DFT results

Q: What does DFT (r2SCAN) give for orthorhombic IrF$_4$ (Fdd2) (remark: without scattering by spins)?
A: The lattice contribution to the thermal conductivity along a at room temperature (Boltzmann transport, r2SCAN functional) is 5.11 W m-1 K-1, the κ$_{ph}$(300 K) parallel to b from the Peierls–Boltzmann equation at the r²SCAN level is 5.94 W m-1 K-1, the lattice thermal conductivity along [001] at room temperature obtained by solving the BTE with r2SCAN force constants is 2.53 W m-1 K-1, the mean κ$_{lat}$ at room temperature with no phonon–isotope scattering (r2SCAN phonon BTE) is 4.53 W m-1 K-1 and the phonon thermal conductivity κ$_{ph}$ in the direction where it is highest, from the Boltzmann equation with r2SCAN at room temperature is 5.94 W m-1 K-1.

Task: estimate the DFT (r2SCAN) result for Mg2VO3 (P-3m1) (remark: without scattering by spins).
Answer: lattice contribution to the thermal conductivity along a at room temperature (Boltzmann transport, r2SCAN functional) 33.18 W m-1 K-1, κ$_{ph}$(300 K) parallel to b from the Peierls–Boltzmann equation at the r²SCAN level 33.18 W m-1 K-1, lattice thermal conductivity along [001] at room temperature obtained by solving the BTE with r2SCAN force constants 25.15 W m-1 K-1, mean κ$_{lat}$ at room temperature with no phonon–isotope scattering (r2SCAN phonon BTE) 32.91 W m-1 K-1 and phonon thermal conductivity κ$_{ph}$ in the direction where it is highest, from the Boltzmann equation with r2SCAN at room temperature 33.18 W m-1 K-1

Task: estimate the DFT (r2SCAN) result for CaHfN2 (R-3m).
Answer: lattice contribution to the thermal conductivity along a at room temperature (Boltzmann transport, r2SCAN functional) 16.83 W m-1 K-1, κ$_{ph}$(300 K) parallel to b from the Peierls–Boltzmann equation at the r²SCAN level 16.83 W m-1 K-1, lattice thermal conductivity along [001] at room temperature obtained by solving the BTE with r2SCAN force constants 10.29 W m-1 K-1, phonon mean free path at which the normalized cumulative κ$_L$ reaches 0.5 (BTE with r2SCAN, T = 300 K) 29.4 nm, mean κ$_{lat}$ at room temperature with no phonon–isotope scattering (r2SCAN phonon BTE) 14.97 W m-1 K-1 and proportion of the scattering of heat-conducting phonons due to four-phonon processes at room temperature with the r²SCAN meta-GGA 7.88 %

Task: estimate the DFT (r2SCAN) result for monoclinic CaSiO$_3$ (P2$_1$/c).
Answer: lattice contribution to the thermal conductivity along a at room temperature (Boltzmann transport, r2SCAN functional) 2.09 W m-1 K-1, κ$_{ph}$(300 K) parallel to b from the Peierls–Boltzmann equation at the r²SCAN level 2.29 W m-1 K-1, lattice thermal conductivity along [001] at room temperature obtained by solving the BTE with r2SCAN force constants 1.90 W m-1 K-1, phonon mean free path at which the normalized cumulative κ$_L$ reaches 0.5 (BTE with r2SCAN, T = 300 K) 8.2 nm, mean κ$_{lat}$ at room temperature with no phonon–isotope scattering (r2SCAN phonon BTE) 2.06 W m-1 K-1 and Γ$_{4ph}$/Γ$_{total}$ of heat-carrying phonons at room temperature (r2SCAN, BTE) 14.4 %
In experiments on CaSiO3 (wollastonite, P-1), the thermal conductivity is 4.03 W/(m K) (polycrystal, 298 K) and the thermal conductivity is 4.03 W/(m K) (polycrystal, 298 K, mineral aggregate, average over orientations).

Task: estimate the DFT (r2SCAN) result for rhombohedral Ga$_2$Zn$_2$O$_5$ (R3m).
Answer: lattice contribution to the thermal conductivity along a at room temperature (Boltzmann transport, r2SCAN functional) 10.80 W m-1 K-1, κ$_{ph}$(300 K) parallel to b from the Peierls–Boltzmann equation at the r²SCAN level 10.80 W m-1 K-1, lattice thermal conductivity along [001] at room temperature obtained by solving the BTE with r2SCAN force constants 9.18 W m-1 K-1, phonon mean free path at which the normalized cumulative κ$_L$ reaches 0.5 (BTE with r2SCAN, T = 300 K) 26.4 nm, mean κ$_{lat}$ at room temperature with no phonon–isotope scattering (r2SCAN phonon BTE) 10.48 W m-1 K-1 and Γ$_{4ph}$/Γ$_{total}$ of heat-carrying phonons at room temperature (r2SCAN, BTE) 6.8 %

Task: estimate the DFT (r2SCAN) result for cubic Ta$_2$Ca$_2$O$_7$ (Fd$\bar{3}$m).
Answer: lattice contribution to the thermal conductivity along a at room temperature (Boltzmann transport, r2SCAN functional) 3.29 W m-1 K-1, κ$_{ph}$(300 K) parallel to b from the Peierls–Boltzmann equation at the r²SCAN level 3.29 W m-1 K-1, lattice thermal conductivity along [001] at room temperature obtained by solving the BTE with r2SCAN force constants 3.29 W m-1 K-1, phonon mean free path at which the normalized cumulative κ$_L$ reaches 0.5 (BTE with r2SCAN, T = 300 K) 12.4 nm, mean κ$_{lat}$ at room temperature with no phonon–isotope scattering (r2SCAN phonon BTE) 3.29 W m-1 K-1 and Γ$_{4ph}$/Γ$_{total}$ of heat-carrying phonons at room temperature (r2SCAN, BTE) 20.0 %

Q: What does DFT (r2SCAN) give for beta-NaFeO2-type CdGeN$_2$?
A: The lattice contribution to the thermal conductivity along a at room temperature (Boltzmann transport, r2SCAN functional) is 23.39 W m-1 K-1, the κ$_{ph}$(300 K) parallel to b from the Peierls–Boltzmann equation at the r²SCAN level is 27.46 W m-1 K-1, the lattice thermal conductivity along [001] at room temperature obtained by solving the BTE with r2SCAN force constants is 27.34 W m-1 K-1, the phonon mean free path at which the normalized cumulative κ$_L$ reaches 0.5 (BTE with r2SCAN, T = 300 K) is 488.6 nm, the mean κ$_{lat}$ at room temperature with no phonon–isotope scattering (r2SCAN phonon BTE) is 26.94 W m-1 K-1 and the Γ$_{4ph}$/Γ$_{total}$ of heat-carrying phonons at room temperature (r2SCAN, BTE) is 4.1 %.

Q: What does DFT (r2SCAN) give for MoSi2-type Al$_2$Os?
A: The lattice contribution to the thermal conductivity along a at room temperature (Boltzmann transport, r2SCAN functional) is 23.37 W m-1 K-1, the κ$_{ph}$(300 K) parallel to b from the Peierls–Boltzmann equation at the r²SCAN level is 23.37 W m-1 K-1, the lattice thermal conductivity along [001] at room temperature obtained by solving the BTE with r2SCAN force constants is 22.79 W m-1 K-1, the phonon mean free path at which the normalized cumulative κ$_L$ reaches 0.5 (BTE with r2SCAN, T = 300 K) is 67.0 nm, the mean κ$_{lat}$ at room temperature with no phonon–isotope scattering (r2SCAN phonon BTE) is 23.56 W m-1 K-1 and the Γ$_{4ph}$/Γ$_{total}$ of heat-carrying phonons at room temperature (r2SCAN, BTE) is 3.0 %.

Q: What does DFT (r2SCAN) give for MnWO4 (P2/c) (remark: without scattering by spins)?
A: The lattice contribution to the thermal conductivity along a at room temperature (Boltzmann transport, r2SCAN functional) is 5.15 W m-1 K-1, the κ$_{ph}$(300 K) parallel to b from the Peierls–Boltzmann equation at the r²SCAN level is 3.67 W m-1 K-1, the lattice thermal conductivity along [001] at room temperature obtained by solving the BTE with r2SCAN force constants is 7.82 W m-1 K-1, the mean κ$_{lat}$ at room temperature with no phonon–isotope scattering (r2SCAN phonon BTE) is 5.57 W m-1 K-1 and the phonon thermal conductivity κ$_{ph}$ in the direction where it is highest, from the Boltzmann equation with r2SCAN at room temperature is 7.87 W m-1 K-1.

Q: What does DFT (r2SCAN) give for orthorhombic Al$_2$SrSiO$_3$N$_2$ (P2$_1$2$_1$2$_1$)?
A: The lattice contribution to the thermal conductivity along a at room temperature (Boltzmann transport, r2SCAN functional) is 3.08 W m-1 K-1, the κ$_{ph}$(300 K) parallel to b from the Peierls–Boltzmann equation at the r²SCAN level is 3.11 W m-1 K-1, the lattice thermal conductivity along [001] at room temperature obtained by solving the BTE with r2SCAN force constants is 2.28 W m-1 K-1, the phonon mean free path at which the normalized cumulative κ$_L$ reaches 0.5 (BTE with r2SCAN, T = 300 K) is 8.4 nm, the mean κ$_{lat}$ at room temperature with no phonon–isotope scattering (r2SCAN phonon BTE) is 2.86 W m-1 K-1 and the Γ$_{4ph}$/Γ$_{total}$ of heat-carrying phonons at room temperature (r2SCAN, BTE) is 10.7 %.

Task: estimate the DFT (r2SCAN) result for clinopyroxene MgCaGe$_2$O$_6$.
Answer: lattice contribution to the thermal conductivity along a at room temperature (Boltzmann transport, r2SCAN functional) 5.30 W m-1 K-1, κ$_{ph}$(300 K) parallel to b from the Peierls–Boltzmann equation at the r²SCAN level 4.40 W m-1 K-1, lattice thermal conductivity along [001] at room temperature obtained by solving the BTE with r2SCAN force constants 7.18 W m-1 K-1, phonon mean free path at which the normalized cumulative κ$_L$ reaches 0.5 (BTE with r2SCAN, T = 300 K) 26.1 nm, mean κ$_{lat}$ at room temperature with no phonon–isotope scattering (r2SCAN phonon BTE) 5.76 W m-1 K-1 and Γ$_{4ph}$/Γ$_{total}$ of heat-carrying phonons at room temperature (r2SCAN, BTE) 7.4 %

Q: What does DFT (r2SCAN) give for tetragonal AlCu$_2$BS$_4$ (I$\bar{4}$)?
A: The lattice contribution to the thermal conductivity along a at room temperature (Boltzmann transport, r2SCAN functional) is 6.60 W m-1 K-1, the κ$_{ph}$(300 K) parallel to b from the Peierls–Boltzmann equation at the r²SCAN level is 6.60 W m-1 K-1, the lattice thermal conductivity along [001] at room temperature obtained by solving the BTE with r2SCAN force constants is 8.01 W m-1 K-1, the phonon mean free path at which the normalized cumulative κ$_L$ reaches 0.5 (BTE with r2SCAN, T = 300 K) is 176.0 nm, the mean κ$_{lat}$ at room temperature with no phonon–isotope scattering (r2SCAN phonon BTE) is 7.12 W m-1 K-1 and the Γ$_{4ph}$/Γ$_{total}$ of heat-carrying phonons at room temperature (r2SCAN, BTE) is 10.5 %.

Q: What does DFT (r2SCAN) give for tetragonal GaMg$_2$AgTe$_4$ (I$\bar{4}$2m)?
A: The lattice contribution to the thermal conductivity along a at room temperature (Boltzmann transport, r2SCAN functional) is 2.72 W m-1 K-1, the κ$_{ph}$(300 K) parallel to b from the Peierls–Boltzmann equation at the r²SCAN level is 2.72 W m-1 K-1, the lattice thermal conductivity along [001] at room temperature obtained by solving the BTE with r2SCAN force constants is 2.70 W m-1 K-1, the phonon mean free path at which the normalized cumulative κ$_L$ reaches 0.5 (BTE with r2SCAN, T = 300 K) is 100.5 nm, the mean κ$_{lat}$ at room temperature with no phonon–isotope scattering (r2SCAN phonon BTE) is 2.75 W m-1 K-1 and the Γ$_{4ph}$/Γ$_{total}$ of heat-carrying phonons at room temperature (r2SCAN, BTE) is 22.8 %.

Q: What does DFT (r2SCAN) give for tetragonal ordered CuIn$_{0.5}$Ga$_{0.5}$Te$_2$ (I$\bar{4}$)?
A: The lattice contribution to the thermal conductivity along a at room temperature (Boltzmann transport, r2SCAN functional) is 7.91 W m-1 K-1, the κ$_{ph}$(300 K) parallel to b from the Peierls–Boltzmann equation at the r²SCAN level is 7.91 W m-1 K-1, the lattice thermal conductivity along [001] at room temperature obtained by solving the BTE with r2SCAN force constants is 7.64 W m-1 K-1, the phonon mean free path at which the normalized cumulative κ$_L$ reaches 0.5 (BTE with r2SCAN, T = 300 K) is 146.0 nm, the mean κ$_{lat}$ at room temperature with no phonon–isotope scattering (r2SCAN phonon BTE) is 7.93 W m-1 K-1 and the Γ$_{4ph}$/Γ$_{total}$ of heat-carrying phonons at room temperature (r2SCAN, BTE) is 14.6 %.

Q: What does DFT (r2SCAN) give for wurtzite-derived Mg$_2$PN$_3$?
A: The lattice contribution to the thermal conductivity along a at room temperature (Boltzmann transport, r2SCAN functional) is 22.60 W m-1 K-1, the κ$_{ph}$(300 K) parallel to b from the Peierls–Boltzmann equation at the r²SCAN level is 28.67 W m-1 K-1, the lattice thermal conductivity along [001] at room temperature obtained by solving the BTE with r2SCAN force constants is 31.63 W m-1 K-1, the phonon mean free path at which the normalized cumulative κ$_L$ reaches 0.5 (BTE with r2SCAN, T = 300 K) is 104.2 nm, the mean κ$_{lat}$ at room temperature with no phonon–isotope scattering (r2SCAN phonon BTE) is 28.33 W m-1 K-1 and the Γ$_{4ph}$/Γ$_{total}$ of heat-carrying phonons at room temperature (r2SCAN, BTE) is 6.0 %.

Task: estimate the r²SCAN+rVV10 result for AcN (P63mc).
Answer: lattice contribution to the thermal conductivity along a at room temperature (Boltzmann transport, r2SCAN functional) 19.93 W m-1 K-1, κ$_{ph}$(300 K) parallel to b from the Peierls–Boltzmann equation at the r²SCAN level 19.93 W m-1 K-1, lattice thermal conductivity along [001] at room temperature obtained by solving the BTE with r2SCAN force constants 26.71 W m-1 K-1, phonon mean free path at which the normalized cumulative κ$_L$ reaches 0.5 (BTE with r2SCAN, T = 300 K) 49.5 nm, mean κ$_{lat}$ at room temperature with no phonon–isotope scattering (r2SCAN phonon BTE) 22.21 W m-1 K-1 and Γ$_{4ph}$/Γ$_{total}$ of heat-carrying phonons at room temperature (r2SCAN, BTE) 5.2 %

Task: estimate the DFT (r2SCAN) result for ordered HgGeAs0.5P1.5 (C2) (remark: without scattering by electrons).
Answer: lattice contribution to the thermal conductivity along a at room temperature (Boltzmann transport, r2SCAN functional) 1.95 W m-1 K-1, κ$_{ph}$(300 K) parallel to b from the Peierls–Boltzmann equation at the r²SCAN level 2.00 W m-1 K-1, lattice thermal conductivity along [001] at room temperature obtained by solving the BTE with r2SCAN force constants 2.02 W m-1 K-1, mean κ$_{lat}$ at room temperature with no phonon–isotope scattering (r2SCAN phonon BTE) 1.98 W m-1 K-1 and phonon thermal conductivity κ$_{ph}$ in the direction where it is highest, from the Boltzmann equation with r2SCAN at room temperature 2.04 W m-1 K-1

Q: What does DFT (r2SCAN) give for CaPbTeO6 (P312)?
A: The lattice contribution to the thermal conductivity along a at room temperature (Boltzmann transport, r2SCAN functional) is 6.53 W m-1 K-1, the κ$_{ph}$(300 K) parallel to b from the Peierls–Boltzmann equation at the r²SCAN level is 6.53 W m-1 K-1, the lattice thermal conductivity along [001] at room temperature obtained by solving the BTE with r2SCAN force constants is 3.53 W m-1 K-1, the phonon mean free path at which the normalized cumulative κ$_L$ reaches 0.5 (BTE with r2SCAN, T = 300 K) is 37.0 nm, the mean κ$_{lat}$ at room temperature with no phonon–isotope scattering (r2SCAN phonon BTE) is 5.58 W m-1 K-1 and the Γ$_{4ph}$/Γ$_{total}$ of heat-carrying phonons at room temperature (r2SCAN, BTE) is 4.0 %.

Q: What does DFT (r2SCAN) give for CaFe2O4-type Dy$_2$BaO$_4$?
A: The lattice contribution to the thermal conductivity along a at room temperature (Boltzmann transport, r2SCAN functional) is 4.33 W m-1 K-1, the κ$_{ph}$(300 K) parallel to b from the Peierls–Boltzmann equation at the r²SCAN level is 9.18 W m-1 K-1, the lattice thermal conductivity along [001] at room temperature obtained by solving the BTE with r2SCAN force constants is 3.87 W m-1 K-1, the phonon mean free path at which the normalized cumulative κ$_L$ reaches 0.5 (BTE with r2SCAN, T = 300 K) is 34.9 nm, the mean κ$_{lat}$ at room temperature with no phonon–isotope scattering (r2SCAN phonon BTE) is 5.82 W m-1 K-1 and the Γ$_{4ph}$/Γ$_{total}$ of heat-carrying phonons at room temperature (r2SCAN, BTE) is 5.3 %.

Q: What does DFT (r2SCAN) give for cubic PtCd$_6$O$_8$ (Fm$\bar{3}$m)?
A: The lattice contribution to the thermal conductivity along a at room temperature (Boltzmann transport, r2SCAN functional) is 5.25 W m-1 K-1, the κ$_{ph}$(300 K) parallel to b from the Peierls–Boltzmann equation at the r²SCAN level is 5.25 W m-1 K-1, the lattice thermal conductivity along [001] at room temperature obtained by solving the BTE with r2SCAN force constants is 5.25 W m-1 K-1, the phonon mean free path at which the normalized cumulative κ$_L$ reaches 0.5 (BTE with r2SCAN, T = 300 K) is 62.4 nm, the mean κ$_{lat}$ at room temperature with no phonon–isotope scattering (r2SCAN phonon BTE) is 5.29 W m-1 K-1 and the Γ$_{4ph}$/Γ$_{total}$ of heat-carrying phonons at room temperature (r2SCAN, BTE) is 9.2 %.

Task: estimate the r²SCAN+rVV10 result for tetragonal Al$_4$MnCdS$_8$ (P$\bar{4}$) (remark: without scattering by spins).
Answer: lattice contribution to the thermal conductivity along a at room temperature (Boltzmann transport, r2SCAN functional) 6.15 W m-1 K-1, κ$_{ph}$(300 K) parallel to b from the Peierls–Boltzmann equation at the r²SCAN level 6.15 W m-1 K-1, lattice thermal conductivity along [001] at room temperature obtained by solving the BTE with r2SCAN force constants 5.34 W m-1 K-1, mean κ$_{lat}$ at room temperature with no phonon–isotope scattering (r2SCAN phonon BTE) 5.96 W m-1 K-1 and phonon thermal conductivity κ$_{ph}$ in the direction where it is highest, from the Boltzmann equation with r2SCAN at room temperature 6.15 W m-1 K-1

Task: estimate the DFT (r2SCAN) result for rhombohedral Al$_2$ScCON (R$\bar{3}$m).
Answer: lattice contribution to the thermal conductivity along a at room temperature (Boltzmann transport, r2SCAN functional) 32.50 W m-1 K-1, κ$_{ph}$(300 K) parallel to b from the Peierls–Boltzmann equation at the r²SCAN level 32.50 W m-1 K-1, lattice thermal conductivity along [001] at room temperature obtained by solving the BTE with r2SCAN force constants 21.25 W m-1 K-1, phonon mean free path at which the normalized cumulative κ$_L$ reaches 0.5 (BTE with r2SCAN, T = 300 K) 96.1 nm, mean κ$_{lat}$ at room temperature with no phonon–isotope scattering (r2SCAN phonon BTE) 28.77 W m-1 K-1 and Γ$_{4ph}$/Γ$_{total}$ of heat-carrying phonons at room temperature (r2SCAN, BTE) 4.0 %

Q: What does r²SCAN+rVV10 give for trigonal Y$_2$TeS$_2$ (P$\bar{3}$m1)?
A: The lattice contribution to the thermal conductivity along a at room temperature (Boltzmann transport, r2SCAN functional) is 3.10 W m-1 K-1, the κ$_{ph}$(300 K) parallel to b from the Peierls–Boltzmann equation at the r²SCAN level is 3.10 W m-1 K-1, the lattice thermal conductivity along [001] at room temperature obtained by solving the BTE with r2SCAN force constants is 3.80 W m-1 K-1, the phonon mean free path at which the normalized cumulative κ$_L$ reaches 0.5 (BTE with r2SCAN, T = 300 K) is 19.7 nm, the mean κ$_{lat}$ at room temperature with no phonon–isotope scattering (r2SCAN phonon BTE) is 3.37 W m-1 K-1 and the Γ$_{4ph}$/Γ$_{total}$ of heat-carrying phonons at room temperature (r2SCAN, BTE) is 8.0 %.

Task: estimate the DFT (r2SCAN) result for orthorhombic SnInLiO$_4$ (Imma).
Answer: lattice contribution to the thermal conductivity along a at room temperature (Boltzmann transport, r2SCAN functional) 10.83 W m-1 K-1, κ$_{ph}$(300 K) parallel to b from the Peierls–Boltzmann equation at the r²SCAN level 7.67 W m-1 K-1, lattice thermal conductivity along [001] at room temperature obtained by solving the BTE with r2SCAN force constants 8.80 W m-1 K-1, phonon mean free path at which the normalized cumulative κ$_L$ reaches 0.5 (BTE with r2SCAN, T = 300 K) 35.8 nm, mean κ$_{lat}$ at room temperature with no phonon–isotope scattering (r2SCAN phonon BTE) 9.23 W m-1 K-1 and Γ$_{4ph}$/Γ$_{total}$ of heat-carrying phonons at room temperature (r2SCAN, BTE) 6.3 %

Q: What does DFT (r2SCAN) give for tetragonal GaCd$_2$CuTe$_4$ (I$\bar{4}$2m)?
A: The lattice contribution to the thermal conductivity along a at room temperature (Boltzmann transport, r2SCAN functional) is 4.51 W m-1 K-1, the κ$_{ph}$(300 K) parallel to b from the Peierls–Boltzmann equation at the r²SCAN level is 4.51 W m-1 K-1, the lattice thermal conductivity along [001] at room temperature obtained by solving the BTE with r2SCAN force constants is 4.11 W m-1 K-1, the phonon mean free path at which the normalized cumulative κ$_L$ reaches 0.5 (BTE with r2SCAN, T = 300 K) is 100.2 nm, the mean κ$_{lat}$ at room temperature with no phonon–isotope scattering (r2SCAN phonon BTE) is 4.43 W m-1 K-1 and the Γ$_{4ph}$/Γ$_{total}$ of heat-carrying phonons at room temperature (r2SCAN, BTE) is 17.0 %.

Task: estimate the DFT (r2SCAN) result for MgHgSe2 (Pmn21).
Answer: lattice contribution to the thermal conductivity along a at room temperature (Boltzmann transport, r2SCAN functional) 1.17 W m-1 K-1, κ$_{ph}$(300 K) parallel to b from the Peierls–Boltzmann equation at the r²SCAN level 0.50 W m-1 K-1, lattice thermal conductivity along [001] at room temperature obtained by solving the BTE with r2SCAN force constants 0.81 W m-1 K-1, phonon mean free path at which the normalized cumulative κ$_L$ reaches 0.5 (BTE with r2SCAN, T = 300 K) 8.5 nm, mean κ$_{lat}$ at room temperature with no phonon–isotope scattering (r2SCAN phonon BTE) 0.84 W m-1 K-1 and Γ$_{4ph}$/Γ$_{total}$ of heat-carrying phonons at room temperature (r2SCAN, BTE) 36.0 %

Q: What does r²SCAN+rVV10 give for CuSnIrS4 (Imma)?
A: The lattice contribution to the thermal conductivity along a at room temperature (Boltzmann transport, r2SCAN functional) is 9.04 W m-1 K-1, the κ$_{ph}$(300 K) parallel to b from the Peierls–Boltzmann equation at the r²SCAN level is 10.67 W m-1 K-1, the lattice thermal conductivity along [001] at room temperature obtained by solving the BTE with r2SCAN force constants is 9.18 W m-1 K-1, the phonon mean free path at which the normalized cumulative κ$_L$ reaches 0.5 (BTE with r2SCAN, T = 300 K) is 110.4 nm, the mean κ$_{lat}$ at room temperature with no phonon–isotope scattering (r2SCAN phonon BTE) is 9.79 W m-1 K-1 and the Γ$_{4ph}$/Γ$_{total}$ of heat-carrying phonons at room temperature (r2SCAN, BTE) is 11.1 %.

Task: estimate the DFT (r2SCAN) result for hexagonal ScLuO$_3$ (P6$_3$cm).
Answer: lattice contribution to the thermal conductivity along a at room temperature (Boltzmann transport, r2SCAN functional) 9.50 W m-1 K-1, κ$_{ph}$(300 K) parallel to b from the Peierls–Boltzmann equation at the r²SCAN level 9.50 W m-1 K-1, lattice thermal conductivity along [001] at room temperature obtained by solving the BTE with r2SCAN force constants 8.13 W m-1 K-1, phonon mean free path at which the normalized cumulative κ$_L$ reaches 0.5 (BTE with r2SCAN, T = 300 K) 73.0 nm, mean κ$_{lat}$ at room temperature with no phonon–isotope scattering (r2SCAN phonon BTE) 9.09 W m-1 K-1 and Γ$_{4ph}$/Γ$_{total}$ of heat-carrying phonons at room temperature (r2SCAN, BTE) 6.4 %
In the lab, ScLuO3 (cubic sesquioxide, Ia-3) shows a thermal conductivity of 3.9 W/(m K) (single crystal, undoped).

Task: estimate the DFT (r2SCAN) result for rhombohedral ordered Mg$_{0.5}$Hg$_{0.5}$Te (R3m).
Answer: lattice contribution to the thermal conductivity along a at room temperature (Boltzmann transport, r2SCAN functional) 2.04 W m-1 K-1, κ$_{ph}$(300 K) parallel to b from the Peierls–Boltzmann equation at the r²SCAN level 2.04 W m-1 K-1, lattice thermal conductivity along [001] at room temperature obtained by solving the BTE with r2SCAN force constants 1.31 W m-1 K-1, phonon mean free path at which the normalized cumulative κ$_L$ reaches 0.5 (BTE with r2SCAN, T = 300 K) 23.5 nm, mean κ$_{lat}$ at room temperature with no phonon–isotope scattering (r2SCAN phonon BTE) 1.81 W m-1 K-1 and Γ$_{4ph}$/Γ$_{total}$ of heat-carrying phonons at room temperature (r2SCAN, BTE) 31.5 %

Task: estimate the r²SCAN+rVV10 result for chalcopyrite CdSiP$_2$.
Answer: lattice contribution to the thermal conductivity along a at room temperature (Boltzmann transport, r2SCAN functional) 13.20 W m-1 K-1, κ$_{ph}$(300 K) parallel to b from the Peierls–Boltzmann equation at the r²SCAN level 13.20 W m-1 K-1, lattice thermal conductivity along [001] at room temperature obtained by solving the BTE with r2SCAN force constants 12.09 W m-1 K-1, phonon mean free path at which the normalized cumulative κ$_L$ reaches 0.5 (BTE with r2SCAN, T = 300 K) 377.1 nm, mean κ$_{lat}$ at room temperature with no phonon–isotope scattering (r2SCAN phonon BTE) 13.19 W m-1 K-1 and Γ$_{4ph}$/Γ$_{total}$ of heat-carrying phonons at room temperature (r2SCAN, BTE) 11.0 %
Experiment gives CdSiP2 (I-42d) a thermal conductivity of 13.6 W/(m K) (295 K) and a thermal conductivity of 13.6 W/(m K) (chalcopyrite, single crystal).

Task: estimate the DFT (r2SCAN) result for monoclinic Ga$_{11}$ZnCo$_4$ (P2/m) (remark: without scattering by electrons; metallic, and in good metals electrons carry most of the heat; the lattice part leaves out scattering by electrons, so may be too high).
Answer: lattice contribution to the thermal conductivity along a at room temperature (Boltzmann transport, r2SCAN functional) 2.52 W m-1 K-1, κ$_{ph}$(300 K) parallel to b from the Peierls–Boltzmann equation at the r²SCAN level 1.73 W m-1 K-1, lattice thermal conductivity along [001] at room temperature obtained by solving the BTE with r2SCAN force constants 2.42 W m-1 K-1, mean κ$_{lat}$ at room temperature with no phonon–isotope scattering (r2SCAN phonon BTE) 2.23 W m-1 K-1 and phonon thermal conductivity κ$_{ph}$ in the direction where it is highest, from the Boltzmann equation with r2SCAN at room temperature 2.55 W m-1 K-1

Task: estimate the DFT (r2SCAN) result for rhombohedral Al$_{10}$MgO$_{16}$ (R3m).
Answer: lattice contribution to the thermal conductivity along a at room temperature (Boltzmann transport, r2SCAN functional) 26.06 W m-1 K-1, κ$_{ph}$(300 K) parallel to b from the Peierls–Boltzmann equation at the r²SCAN level 26.06 W m-1 K-1, lattice thermal conductivity along [001] at room temperature obtained by solving the BTE with r2SCAN force constants 25.17 W m-1 K-1, phonon mean free path at which the normalized cumulative κ$_L$ reaches 0.5 (BTE with r2SCAN, T = 300 K) 99.9 nm, mean κ$_{lat}$ at room temperature with no phonon–isotope scattering (r2SCAN phonon BTE) 25.83 W m-1 K-1 and Γ$_{4ph}$/Γ$_{total}$ of heat-carrying phonons at room temperature (r2SCAN, BTE) 2.2 %